DFT results

C$_6$H$_2$F$_4$O$_2$ [P2$_1$/c] (+3% (010) biaxial strain) was studied in r²SCAN+D3(BJ), where its energy relative to the unstrained cell equals 1.836 meV/atom and its mean in-plane stress, positive in tension equals 0.912 GPa. Within PBEsol+U, LiScO2 [R-3m] is found to have an electron effective mass of 0.57 electron masses. Zr3Ti2S7Se3 [P3m1] was studied in r²SCAN+D3(BJ), where its volume equals 22.1 Å³ per atom. Within SG4, Cd3Zn2Te4Se [Cm] is found to have a computed band gap of 0.59 eV. Fr$_9$Bi$_2$Sb [Immm] was studied in GGA-PBEsol, where its formation energy equals -0.29 eV per atom. Within HSE, RuNi3Al4 [P4/mmm] is found to have a density of states within about 0.2 eV of the Fermi level of 0.275 states/eV per atom, a shear modulus (Hill average) of 101.3 GPa, a Young's modulus (Hill average) of 257.3 GPa, an elastic constant C11 of 285.6 GPa, an elastic constant C12 of 129.4 GPa and an elastic constant C13 of 141.9 GPa. Within GGA-PBEsol, BaBF$_5$ [Pmn2$_1$] (+0.5% (001) biaxial strain) is found to have an electron effective mass of 0.57 electron masses. Within GGA-PBEsol, lanthanum scandate [P3m1] is found to have a lowest optical phonon at the zone centre (negative if imaginary) of 133.7 cm⁻¹, a mean electronic relative permittivity of 5.080, a long-wavelength refractive index (mean over directions) of 2.254 and a birefringence (extraordinary less ordinary index) of -0.054. As measured, LaScO3 (Pnma) has a refractive index of 2.11 (film, ellipsometry at 400 nm). Sn2Hg3Se2Te3 [C2/m] was studied in revTPSS, where its density of states within about 0.2 eV of the Fermi level equals 0.313 states/eV per atom. Within r²SCAN, Cs$_2$Cu$_2$Cd$_2$Se$_3$S [Cm] (uniaxially strained by +2.25% along [100]) (remark: doubtful) is found to have a hole mass (harmonic mean over directions) of 1.491 m_e. Pb2SnSSe2 [Imm2] was studied in optB88-vdW, where its formation energy equals -0.61 eV per atom. Within SevenNet-0 (machine-learned potential), Be$_3$HgS$_4$ [P$\bar{4}$3m] is found to have a lowest optical phonon at the zone centre (negative if imaginary) of 79.43 cm⁻¹. Co$_4$Pd$_3$Pt$_2$ [C2/m] was studied in PET-OMat-S (machine-learned potential), where its bulk modulus equals 153 GPa. Within MS-B86bl, TaPt$_2$S$_2$Se$_4$ [P3m1] is found to have a density of states within about 0.2 eV of the Fermi level of 0.252 states/eV per atom. Within HSE, PtNi$_6$Cu [P4/mmm] is found to have a volume of 12.1 Å³ per atom. Hf$_6$CN$_2$ [P$\bar{3}$1m] (-0.5% (10$\bar{1}$0) biaxial strain) was studied in r²SCAN-L, where its density of states within about 0.2 eV of the Fermi level equals 0.806 states/eV per atom. Within mTASK, CsCl-type PdIn (-1.5% (111) biaxial strain) is found to have a density of states within about 0.2 eV of the Fermi level of 0.288 states/eV per atom and a mean Fermi velocity of 12.08 10⁵ m/s. manganese(II) carbonate [P2/c] (magnetic moments in a 120° spiral) was studied in DFT-LDA, where its largest spin moment on one atom equals 4.077 μB and its energy relative to the parallel start equals -29.33 meV per Mn atom. In the lab, MnCO3 (calcite, R-3c) shows an ordered moment of 5 μB (for Mn). Ru$_2$Al$_3$ [I4/mmm] (-0.5% (001) biaxial strain) was studied in r²SCAN, where its density of states within about 0.2 eV of the Fermi level equals 0.236 states/eV per atom, its energy relative to the unstrained cell equals 0.884 meV/atom and its mean in-plane stress, positive in tension equals -1.996 GPa. ScAl$_3$S$_4$F$_4$ [P3m1] was studied in r²SCAN+D3(BJ), where its computed band gap equals 3.69 eV. selenium(IV) oxide [Pmc2$_1$] (-1.5% (100) biaxial strain) was studied in TASK, where its onset of strong absorption (10 per μm) equals 5.111 eV, its reflectance at 589 nm equals 10.54 %, its refractive index at 589 nm equals 1.961, its extinction coefficient at 589 nm equals 0.000, its refractive index at 193 nm equals 2.231 and its extinction coefficient at 193 nm equals 1.082. When unstrained SeO2 (P42/mbc) is measured, the refractive index is 1.76 (at 589 nm). TeOBr$_4$ [I4/m] was studied in optPBE-vdW, where its volume equals 28.4 Å³ per atom. Within r²SCAN, barium hexafluoroiridate(IV) [R$\bar{3}$m] is found to have a density of states within about 0.2 eV of the Fermi level of 0.708 states/eV per atom, a spin polarisation near the Fermi level of -99.96 % and a largest spin moment on one atom of 0.721 μB. Ti$_3$Mo$_5$ [P4/mmm] (+1.2% (110) biaxial strain) was studied in HSE, where its density of states within about 0.2 eV of the Fermi level equals 0.870 states/eV per atom, its energy relative to the unstrained cell equals 0.955 meV/atom and its mean in-plane stress, positive in tension equals 2.075 GPa.